DFT results

With PET-OMat-S (machine-learned potential), we obtain for In3Al2P4As [R3m] a volume per atom of 25 Å³/atom.

Calculations on ordered In0.75Ga0.25P0.25Sb0.75 [#25] with optB88-vdW yield a volume per atom of 33 Å³/atom.

With PBE+D3(BJ), we obtain for ordered Bi2Se1.5Te1.5 [#10] a volume per atom of 31 Å³/atom.

With PET-OMAD-S+D3(BJ) (machine-learned potential), we obtain for GaAlO3 [#160] (remark: doubtful: it relaxed to a cell whose proportions differ from the given one's by over 8%) a volume per atom of 10 Å³/atom.

With DFT-PBE, we obtain for CsBa [#221] a volume per atom of 66 Å³/atom.

With DFT (LDA), we obtain for ordered Sb2Se1.5Te1.5 [#8] a volume per atom of 29 Å³/atom.

With SevenNet-l3i5+D3(BJ) (machine-learned potential), we obtain for In2PO5 [#2] a volume per atom of 13 Å³/atom. Experimentally, it has a volume of 12.28 Å³/atom (diffraction).

Calculations on Al2NP [#156] with DFT-PBE yield a volume per atom of 15 Å³/atom.